Simulation summary

Crystal & Symmetry & System & observed & Method & Remark & Result \\
\hline
MoSe$_4$W & P$\bar{6}$m2 & +0.8% (0001) biaxial strain & - & rev-vdW-DF2 & without LO-TO splitting & top optical phonon 340 cm⁻¹ \\
SiSn & I$\bar{4}$m2 & - & - & GFN1-xTB (tight binding) & - & volume 18.9 Å³ per atom \\
N$_3$Sc$_2$Y & Immm & - & - & HSE06 & - & calculated smallest direct gap 1.608 eV \\
STe$_3$W$_2$ & P$\bar{3}$m1 & - & - & rev-vdW-DF2 & - & density 9.256 g/cm³; mean distance to the nearest neighbour 2.638 Å; lattice constant a 3.438 Å; lattice constant c 27.42 Å; mean distance from the W site to its 6 nearest neighbours 2.661 Å \\
Mo3TlN & Pm-3m & - & - & r2SCAN & - & Poisson's ratio (Hill average) 0.284; longitudinal speed of sound in a polycrystal 5.969 km/s; transverse speed of sound in a polycrystal 3.279 km/s; elastic Debye temperature 444.9 K \\
spinel cadmium chromium selenide & Fd$\bar{3}$m & uniaxial strain ∥ [111]: +1% & - & r2SCAN & - & largest spin moment on one atom 3.186 μB \\
Cu$_5$Ni$_3$ & P2/m & +1.5% (010) biaxial strain & - & SevenNet-0 (machine-learned potential) & - & energy relative to the unstrained cell 3.100 meV/atom; mean in-plane stress, positive in tension 2.922 GPa \\
SSe$_3$W$_2$ & P3m1 & uniaxial strain ∥ [1$\bar{1}$00]: -1% & - & GFN1-xTB (tight binding) & - & energy relative to the unstrained cell 1.027 meV/atom; uniaxial stress, positive in tension -1.850 GPa \\
Ag$_2$CuSn & I$\bar{4}$m2 & - & - & MACE-MPA-0 (machine-learned potential) & without LO-TO splitting & top optical phonon 144 cm⁻¹ \\
HgZnNCl & P3m1 & on the lattice of CdZnNCl & - & PBE0 & - & calculated band gap 0.00 eV \\
NbO$_6$Sr$_2$Ti & P4/mmm & uniaxial strain ∥ [100]: +1.6% & - & PBE & - & volume 13.0 Å³ per atom \\
O$_4$VW & Pmn2$_1$ & +3% (010) biaxial strain & - & BLYP & - & density of states within about 0.4 eV of the Fermi level 0.477 states/eV per atom; spin polarisation near the Fermi level 39.46 %; largest spin moment on one atom 1.293 μB \\
Nb3TiO8 & C2/m & - & - & PBE & - & lattice constant a 9.715 Å; lattice constant b 5.954 Å; lattice constant c 4.853 Å; density 5.379 g/cm³; mean distance to the nearest neighbour 2.027 Å; β of the conventional cell 90.75 ° \\
Cd5Se2Te3 & I-4m2 & at 4 GPa & - & PBE & - & lattice constant a 4.458 Å; lattice constant c 31.05 Å; density 5.936 g/cm³; mean distance to the nearest neighbour 2.704 Å; shortest distance from Cd to its first shell of neighbours 2.635 Å; longest distance from Cd to its first shell of neighbours 2.773 Å \\
Ca$_3$Cr$_2$LaO$_8$ & Amm2 & - & - & PBE+U & - & largest spin moment on one atom 2.830 μB \\
CdHgS$_2$ & P3m1 & - & - & HSE03 & - & calculated smallest direct gap 0.927 eV \\
NdGeSi & Imma & -3% biaxial strain in the (001) plane & - & r2SCAN & - & net moment 1.12 μB per atom \\
palladium thiophosphate & P$\bar{3}$m1 & -1% (0001) biaxial strain & - & PBE+D3(BJ) & - & hole mass (harmonic mean over directions) 1.173 m_e; energy relative to the unstrained cell 0.500 meV/atom; mean in-plane stress, positive in tension -0.304 GPa \\
CdCu3O4 & - & sheet, on the lattice of CdSn3O4 & - & PBEsol & - & density of states within about 0.2 eV of the Fermi level 0.395 states/eV per atom \\
C$_2$NTa$_6$ & P312 & +1.5% (0001) biaxial strain & - & MACE-MPA-0 (machine-learned potential) & - & volume 14.0 Å³ per atom \\
wurtzite indium phosphide & - & - & InP (F-43m): Young's modulus 86 GPa; InP (zincblende, F-43m): shear modulus 36.5 GPa (isotropic polycrystal average) & GFN1-xTB (tight binding) & - & shear modulus (Hill average) 25.25 GPa; Young's modulus (Hill average) 67.38 GPa; elastic constant C11 102.7 GPa; elastic constant C12 52.76 GPa; elastic constant C13 43.20 GPa; elastic constant C33 126.7 GPa \\
platinum ditelluride & - & two-dimensional structure, uniaxial strain of +2.25% parallel to the shortest primitive vector & - & PBE0@PBE & - & electron affinity 3.81 eV \\
lutetium fluoride & P$\bar{3}$m1 & +1.2% (0001) biaxial strain & - & PBE & - & strain normal to the (0001) plane -0.169 % \\
face-centered cubic gold & - & - & volume 16.88 Å³/atom (293 K, diffraction) & MS2 & - & volume 16.9 Å³ per atom \\